DFT results

r2SCAN predicts that NaPbAs (P42/mmc) has a volume of 31.0 Å³ per atom.
r2SCAN gives In5PAs4 (Cm) a volume of 27.9 Å³ per atom.
PET-OMat-S (machine-learned potential) gives HfZrNbN3 (P3m1) (+1.5% biaxial strain in the (0001) plane) a volume of 11.8 Å³ per atom.
PBEsol+D3(BJ) predicts that BeO (Fm-3m) has a volume of 5.8 Å³ per atom. Experimentally, BeO (P63mc) has a volume of 6.90 Å³/atom (diffraction).
MACE-MPA-0+D3(BJ) (machine-learned potential) predicts that NbTaLi2O6 (R-3) has a volume of 10.8 Å³ per atom.
PBE gives Ta2O5 (Cm) (+0.8% strain applied along the [001] axis) a volume of 13.2 Å³ per atom. As measured, unstrained Ta2O5 (Pmmm) has a volume of 12.73 Å³/atom (diffraction).
PBE gives Ga3AlSc2N6 (Cm) (P = 3 GPa) a volume of 10.0 Å³ per atom.
LDA gives VCrS4 (P-6m2) (+1.5% biaxial strain parallel to (0001)) (remark: doubtful) a volume of 15.6 Å³ per atom.
CHGNet 0.3.0+D3(BJ) (machine-learned potential) gives tetragonal ZrSrO3 (I4/mcm) (+1.2% biaxial strain parallel to (001)) a volume of 14.3 Å³ per atom. As measured, unstrained ZrSrO3 (Pnma) has a volume of 13.79 Å³/atom (diffraction).
PBEsol gives fcc Co (AFM stacking of FM (001) layers) a volume of 9.8 Å³ per atom. Experiment gives Co (Fm-3m) a volume of 11.17 Å³/atom (diffraction).
PBEsol gives ScGa2AlO6 (R3) a volume of 9.8 Å³ per atom.
PBEsol predicts that Al2InSb3 (P3m1) (P = 1.5 GPa) has a volume of 30.1 Å³ per atom.
LDA gives Pb2HgH6 (I4/mmm) a volume of 11.7 Å³ per atom.
SevenNet-0 (machine-learned potential) predicts that Mg2Sb2O7 (C2/m) has a volume of 14.3 Å³ per atom.
rev-vdW-DF2 predicts that Sn2Ge2SeTe3 (Pm) (+0.5% biaxial strain parallel to (001)) has a volume of 29.3 Å³ per atom.
PET-OMat-S (machine-learned potential) predicts that C49 TiSi2 (-1.5% strain applied along the [010] axis) has a volume of 14.3 Å³ per atom. In the lab, unstrained TiSi2 (Fddd) shows a volume of 14.14 Å³/atom (diffraction).